First-principles data

Task: estimate the DFT-PBEsol result for Ag2La2ON3 (space group Pm) (remark: without LO-TO splitting).
Answer: highest phonon wavenumber at q = 0 (without LO–TO splitting) 510 cm⁻¹

Task: estimate the DFT-PBEsol result for the silver hafnium chloride Ag$_2$HfCl$_6$ (space group #148) (remark: without LO-TO splitting).
Answer: highest phonon wavenumber at q = 0 (without LO–TO splitting) 326 cm⁻¹

Q: What does DFT-PBEsol give for MgAu5As (space group P4/mmm) (remark: without LO-TO splitting)?
A: The highest phonon wavenumber at q = 0 (without LO–TO splitting) is 230 cm⁻¹.

Experiment gives unstrained ZrO2 (tetragonal, P42/nmc) a highest zone-centre phonon of 648 cm⁻¹ (powder, Raman spectroscopy).
Task: estimate the DFT-PBEsol result for ZrO2 (space group P42/nmc) (+1.5% shear strain between [100] and [001]) (remark: without LO-TO splitting).
Answer: highest phonon wavenumber at q = 0 (without LO–TO splitting) 642 cm⁻¹

Q: What does optB86b-vdW give for AuCd-type NbPt (+1.6% uniaxial deformation along [001]) (remark: without LO-TO splitting)?
A: The highest phonon wavenumber at q = 0 (without LO–TO splitting) is 209 cm⁻¹.

Task: estimate the DFT-PBEsol result for the cadmium zinc telluride CdZn$_3$Te$_4$ (space group #160) (remark: without LO-TO splitting).
Answer: highest phonon wavenumber at q = 0 (without LO–TO splitting) 193 cm⁻¹

Task: estimate the DFT-HSE06 result for anti-rutile Ti$_2$N (biaxial ε$_∥$ = -2%, (110) plane) (remark: without LO-TO splitting).
Answer: highest phonon wavenumber at q = 0 (without LO–TO splitting) 715 cm⁻¹

Q: What does HISS give for the Sr-Ag compound SrAg$_5$ (space group #191) (remark: without LO-TO splitting)?
A: The highest phonon wavenumber at q = 0 (without LO–TO splitting) is 172 cm⁻¹.

Q: What does SevenNet-0 (machine-learned potential) give for Mg2Cd3Se3Te2 (space group R3m) (-3.6% uniaxial strain along [0001], other dimensions held) (remark: without LO-TO splitting)?
A: The highest phonon wavenumber at q = 0 (without LO–TO splitting) is 294 cm⁻¹.

Q: What does DFT (LDA) give for AuRhO2 (space group P63/mmc) (remark: without LO-TO splitting)?
A: The highest phonon wavenumber at q = 0 (without LO–TO splitting) is 663 cm⁻¹.

Task: estimate the r²SCAN+rVV10 result for MoTlOCl$_4$ (space group #5) (biaxial ε$_∥$ = -1.5%, (100) plane) (remark: without LO-TO splitting).
Answer: highest phonon wavenumber at q = 0 (without LO–TO splitting) 866 cm⁻¹

Task: estimate the rVV10 result for Se2Br (space group C2/m) (on the lattice of Se2Cl) (remark: without LO-TO splitting).
Answer: highest phonon wavenumber at q = 0 (without LO–TO splitting) 248 cm⁻¹

Q: What does DFT-r2SCAN give for the copper tin telluride Cu$_2$SnTe$_3$ (space group #44) (under 1.5 GPa) (remark: without LO-TO splitting)?
A: The highest phonon wavenumber at q = 0 (without LO–TO splitting) is 192 cm⁻¹.

As measured, NiWO4 (P2/c) has a highest zone-centre phonon of 892 cm⁻¹ (monoclinic wolframite, single crystal, 300 K, polarized Raman scattering).
Task: estimate the DFT-PBEsol result for NiWO4 (space group P2/c) (remark: not the ground state; without LO-TO splitting).
Answer: highest phonon wavenumber at q = 0 (without LO–TO splitting) 829 cm⁻¹

Q: What does HSE06+D3(BJ) give for BiAsSe (space group #12) (under 1 GPa) (remark: without LO-TO splitting)?
A: The highest phonon wavenumber at q = 0 (without LO–TO splitting) is 231 cm⁻¹.

Q: What does DFT-HSE06 give for CaYPt2 (space group P4/mmm) (remark: without LO-TO splitting)?
A: The highest phonon wavenumber at q = 0 (without LO–TO splitting) is 229 cm⁻¹.

Task: estimate the PET-OMat-S (machine-learned potential) result for the chromium copper telluride CrCuTe$_4$ (space group #10) (remark: without LO-TO splitting).
Answer: highest phonon wavenumber at q = 0 (without LO–TO splitting) 224 cm⁻¹

Q: What does MACE-MPA-0 (machine-learned potential) give for the beryllium cadmium zinc sulfide Be$_2$CdZn$_2$S$_5$ (space group #160) (biaxial ε$_∥$ = +3%, (11$\bar{2}$0) plane) (remark: without LO-TO splitting)?
A: The highest phonon wavenumber at q = 0 (without LO–TO splitting) is 545 cm⁻¹.

Q: What does rVV10 give for In4Se3S (space group R3m) (at 2 GPa) (remark: without LO-TO splitting)?
A: The highest phonon wavenumber at q = 0 (without LO–TO splitting) is 259 cm⁻¹.

Task: estimate the DFT-r2SCAN result for the potassium lanthanum thallium iodide KLaTl$_2$I$_6$ (space group #146) (remark: without LO-TO splitting).
Answer: highest phonon wavenumber at q = 0 (without LO–TO splitting) 127 cm⁻¹

Q: What does DFT-PBEsol give for the calcium platinum silicide CaPtSi (space group #129) (remark: without LO-TO splitting)?
A: The highest phonon wavenumber at q = 0 (without LO–TO splitting) is 310 cm⁻¹.

Task: estimate the optB88-vdW result for the Mg-Hf-Ir-Zn compound MgHfIrZn (space group #216) (remark: without LO-TO splitting).
Answer: highest phonon wavenumber at q = 0 (without LO–TO splitting) 271 cm⁻¹

Q: What does DFT-PBEsol give for the scandium tungsten oxide Sc$_6$WO$_{12}$ (space group #148) (remark: without LO-TO splitting)?
A: The highest phonon wavenumber at q = 0 (without LO–TO splitting) is 823 cm⁻¹.

Task: estimate the DFT-r2SCAN result for the Au-Ag-Ga compound Au$_2$AgGa$_2$ (space group #164) (remark: without LO-TO splitting).
Answer: highest phonon wavenumber at q = 0 (without LO–TO splitting) 172 cm⁻¹